We ran HSE on rhombohedral GaAlAsP (R3m, no. 160) and found that its lattice thermal conductivity in its best direction at 300 K by the Boltzmann equation in HSE06 is 53.29 W/(m K).
When trigonal Hf2(CN2)N2 (P-3m1, no. 164) (temperature: 300) is calculated with HSE, the lattice thermal conductivity in its best direction at 300 K by the Boltzmann equation in HSE06 is 3.38 W/(m K), the mean lattice thermal conductivity with one isotope of each element at 300 K by the Boltzmann equation in HSE06 is 3.36 W/(m K), the share of the heat-carrying phonons' scattering that is by four-phonon collisions at 300 K by the Boltzmann equation in HSE06 is 23.4 %, the free path beyond which half of the heat is carried at 300 K by the Boltzmann equation in HSE06 is 8.5 nm, the lattice thermal conductivity along a at 300 K by the Boltzmann equation in HSE06 is 3.38 W/(m K) and the lattice thermal conductivity along b at 300 K by the Boltzmann equation in HSE06 is 3.38 W/(m K).
We ran HSE on cubic Ge3P4 (P-43m, no. 215) (temperature: 300) and found that its lattice thermal conductivity in its best direction at 300 K by the Boltzmann equation in HSE06 is 24.67 W/(m K), its mean lattice thermal conductivity with one isotope of each element at 300 K by the Boltzmann equation in HSE06 is 29.92 W/(m K), its share of the heat-carrying phonons' scattering that is by four-phonon collisions at 300 K by the Boltzmann equation in HSE06 is 6.4 %, its free path beyond which half of the heat is carried at 300 K by the Boltzmann equation in HSE06 is 97.6 nm, its lattice thermal conductivity along a at 300 K by the Boltzmann equation in HSE06 is 24.67 W/(m K) and its lattice thermal conductivity along b at 300 K by the Boltzmann equation in HSE06 is 24.67 W/(m K).
We ran HSE on tetragonal Li2CaGeO4 (I-42m, no. 121) (temperature: 300) and found that its lattice thermal conductivity in its best direction at 300 K by the Boltzmann equation in HSE06 is 7.21 W/(m K), its mean lattice thermal conductivity with one isotope of each element at 300 K by the Boltzmann equation in HSE06 is 6.46 W/(m K), its share of the heat-carrying phonons' scattering that is by four-phonon collisions at 300 K by the Boltzmann equation in HSE06 is 15.1 %, its free path beyond which half of the heat is carried at 300 K by the Boltzmann equation in HSE06 is 19.0 nm, its lattice thermal conductivity along a at 300 K by the Boltzmann equation in HSE06 is 7.21 W/(m K) and its lattice thermal conductivity along b at 300 K by the Boltzmann equation in HSE06 is 7.21 W/(m K).
When Cd2SiO5 (Imm2) (temperature: 300) is calculated with HSE, the lattice thermal conductivity in its best direction at 300 K by the Boltzmann equation in HSE06 is 2.77 W/(m K), the mean lattice thermal conductivity with one isotope of each element at 300 K by the Boltzmann equation in HSE06 is 2.66 W/(m K), the share of the heat-carrying phonons' scattering that is by four-phonon collisions at 300 K by the Boltzmann equation in HSE06 is 23.5 %, the free path beyond which half of the heat is carried at 300 K by the Boltzmann equation in HSE06 is 52.7 nm, the lattice thermal conductivity along a at 300 K by the Boltzmann equation in HSE06 is 2.77 W/(m K) and the lattice thermal conductivity along b at 300 K by the Boltzmann equation in HSE06 is 2.45 W/(m K).
We ran HSE on trigonal Mg2ZnO3 (P-3m1, no. 164) and found that its lattice thermal conductivity in its best direction at 300 K by the Boltzmann equation in HSE06 is 13.74 W/(m K) and its rise in the lattice thermal conductivity in HSE06 at 300 K with one isotope of each element is 3.7 %.
We ran HSE on monoclinic GaAl3N4 (Pm, no. 6) and found that its lattice thermal conductivity in its best direction at 300 K by the Boltzmann equation in HSE06 is 175.93 W/(m K).
When RbInTe2 (I4/mcm) is calculated with HSE, the lattice thermal conductivity in its best direction at 300 K by the Boltzmann equation in HSE06 is 1.87 W/(m K).
When monoclinic ZnBe2Te3 (Cc, no. 9) is calculated with HSE, the lattice thermal conductivity in its best direction at 300 K by the Boltzmann equation in HSE06 is 18.97 W/(m K) and the rise in the lattice thermal conductivity in HSE06 at 300 K with one isotope of each element is 7.95 %.
When tetragonal ZrGeO4 (I41/a, no. 88) (temperature: 300) is calculated with HSE, the lattice thermal conductivity in its best direction at 300 K by the Boltzmann equation in HSE06 is 14.99 W/(m K), the mean lattice thermal conductivity with one isotope of each element at 300 K by the Boltzmann equation in HSE06 is 13.36 W/(m K), the share of the heat-carrying phonons' scattering that is by four-phonon collisions at 300 K by the Boltzmann equation in HSE06 is 2.1 %, the free path beyond which half of the heat is carried at 300 K by the Boltzmann equation in HSE06 is 32.7 nm, the lattice thermal conductivity along a at 300 K by the Boltzmann equation in HSE06 is 14.99 W/(m K) and the lattice thermal conductivity along b at 300 K by the Boltzmann equation in HSE06 is 14.99 W/(m K).
We ran HSE on rhombohedral Mg4HgS5 (R3m, no. 160) and found that its lattice thermal conductivity in its best direction at 300 K by the Boltzmann equation in HSE06 is 10.86 W/(m K).
We ran HSE on tetragonal Ag3Ga3SiSe8 (P-4, no. 81) (temperature: 300) and found that its lattice thermal conductivity in its best direction at 300 K by the Boltzmann equation in HSE06 is 1.19 W/(m K), its mean lattice thermal conductivity with one isotope of each element at 300 K by the Boltzmann equation in HSE06 is 1.14 W/(m K), its share of the heat-carrying phonons' scattering that is by four-phonon collisions at 300 K by the Boltzmann equation in HSE06 is 19.9 %, its free path beyond which half of the heat is carried at 300 K by the Boltzmann equation in HSE06 is 68.9 nm, its lattice thermal conductivity along a at 300 K by the Boltzmann equation in HSE06 is 1.19 W/(m K) and its lattice thermal conductivity along b at 300 K by the Boltzmann equation in HSE06 is 1.19 W/(m K).
When tetragonal YZnAsO (P4/nmm, no. 129) is calculated with HSE, the lattice thermal conductivity in its best direction at 300 K by the Boltzmann equation in HSE06 is 6.55 W/(m K) and the rise in the lattice thermal conductivity in HSE06 at 300 K with one isotope of each element is 0.5 %.
We ran HSE on zinc-blende AlAs (temperature: 300) and found that its lattice thermal conductivity in its best direction at 300 K by the Boltzmann equation in HSE06 is 97.84 W/(m K), its mean lattice thermal conductivity with one isotope of each element at 300 K by the Boltzmann equation in HSE06 is 97.84 W/(m K), its share of the heat-carrying phonons' scattering that is by four-phonon collisions at 300 K by the Boltzmann equation in HSE06 is 17.2 %, its free path beyond which half of the heat is carried at 300 K by the Boltzmann equation in HSE06 is 376.8 nm, its lattice thermal conductivity along a at 300 K by the Boltzmann equation in HSE06 is 97.84 W/(m K) and its lattice thermal conductivity along b at 300 K by the Boltzmann equation in HSE06 is 97.84 W/(m K). Experiment gives it a thermal conductivity of 98 W/(m K) (300 K).
When chalcopyrite CuGaS2 (I-42d) is calculated with HSE, the lattice thermal conductivity in its best direction at 300 K by the Boltzmann equation in HSE06 is 10.18 W/(m K).
When Ca2Ti3O8 (C2/m) is calculated with HSE, the lattice thermal conductivity in its best direction at 300 K by the Boltzmann equation in HSE06 is 3.64 W/(m K).
When Cr2TeO6 (P42/mnm) (temperature: 300) is calculated with HSE (remark: without scattering by spins), the lattice thermal conductivity in its best direction at 300 K by the Boltzmann equation in HSE06 is 55.10 W/(m K), the mean lattice thermal conductivity with one isotope of each element at 300 K by the Boltzmann equation in HSE06 is 47.80 W/(m K), the lattice thermal conductivity along a at 300 K by the Boltzmann equation in HSE06 is 41.43 W/(m K), the lattice thermal conductivity along b at 300 K by the Boltzmann equation in HSE06 is 41.43 W/(m K) and the lattice thermal conductivity along c at 300 K by the Boltzmann equation in HSE06 is 55.10 W/(m K).
We ran HSE on orthorhombic PbGa2O4 (Ama2, no. 40) (temperature: 300) and found that its lattice thermal conductivity in its best direction at 300 K by the Boltzmann equation in HSE06 is 1.11 W/(m K), its mean lattice thermal conductivity with one isotope of each element at 300 K by the Boltzmann equation in HSE06 is 0.99 W/(m K), its share of the heat-carrying phonons' scattering that is by four-phonon collisions at 300 K by the Boltzmann equation in HSE06 is 33.9 %, its free path beyond which half of the heat is carried at 300 K by the Boltzmann equation in HSE06 is 1.3 nm, its lattice thermal conductivity along a at 300 K by the Boltzmann equation in HSE06 is 1.00 W/(m K) and its lattice thermal conductivity along b at 300 K by the Boltzmann equation in HSE06 is 1.11 W/(m K).
We ran HSE on orthorhombic PbIn2O5 (Cmcm, no. 63) and found that its lattice thermal conductivity in its best direction at 300 K by the Boltzmann equation in HSE06 is 6.42 W/(m K).
When cubic MgO (F-43m, no. 216) is calculated with HSE, the lattice thermal conductivity in its best direction at 300 K by the Boltzmann equation in HSE06 is 122.92 W/(m K).
We ran HSE on elpasolite Rb2NaGaF6 and found that its lattice thermal conductivity in its best direction at 300 K by the Boltzmann equation in HSE06 is 2.02 W/(m K) and its rise in the lattice thermal conductivity in HSE06 at 300 K with one isotope of each element is 0.2 %.
When monoclinic Cu2CdSnSe3S (Cm, no. 8) (temperature: 300) is calculated with HSE, the lattice thermal conductivity in its best direction at 300 K by the Boltzmann equation in HSE06 is 5.31 W/(m K), the mean lattice thermal conductivity with one isotope of each element at 300 K by the Boltzmann equation in HSE06 is 4.99 W/(m K), the share of the heat-carrying phonons' scattering that is by four-phonon collisions at 300 K by the Boltzmann equation in HSE06 is 18.6 %, the free path beyond which half of the heat is carried at 300 K by the Boltzmann equation in HSE06 is 251.6 nm, the lattice thermal conductivity along a at 300 K by the Boltzmann equation in HSE06 is 5.24 W/(m K) and the lattice thermal conductivity along b at 300 K by the Boltzmann equation in HSE06 is 5.06 W/(m K).
We ran HSE on wolframite InTaO4 (temperature: 300) and found that its lattice thermal conductivity in its best direction at 300 K by the Boltzmann equation in HSE06 is 15.37 W/(m K), its mean lattice thermal conductivity with one isotope of each element at 300 K by the Boltzmann equation in HSE06 is 12.17 W/(m K), its share of the heat-carrying phonons' scattering that is by four-phonon collisions at 300 K by the Boltzmann equation in HSE06 is 3.7 %, its free path beyond which half of the heat is carried at 300 K by the Boltzmann equation in HSE06 is 46.8 nm, its lattice thermal conductivity along a at 300 K by the Boltzmann equation in HSE06 is 12.07 W/(m K) and its lattice thermal conductivity along b at 300 K by the Boltzmann equation in HSE06 is 9.06 W/(m K).
When hexagonal CaCd7O8 (P-6m2, no. 187) (temperature: 300) is calculated with HSE, the lattice thermal conductivity in its best direction at 300 K by the Boltzmann equation in HSE06 is 16.94 W/(m K), the mean lattice thermal conductivity with one isotope of each element at 300 K by the Boltzmann equation in HSE06 is 11.85 W/(m K), the share of the heat-carrying phonons' scattering that is by four-phonon collisions at 300 K by the Boltzmann equation in HSE06 is 12.2 %, the free path beyond which half of the heat is carried at 300 K by the Boltzmann equation in HSE06 is 123.1 nm, the lattice thermal conductivity along a at 300 K by the Boltzmann equation in HSE06 is 9.04 W/(m K) and the lattice thermal conductivity along b at 300 K by the Boltzmann equation in HSE06 is 9.04 W/(m K).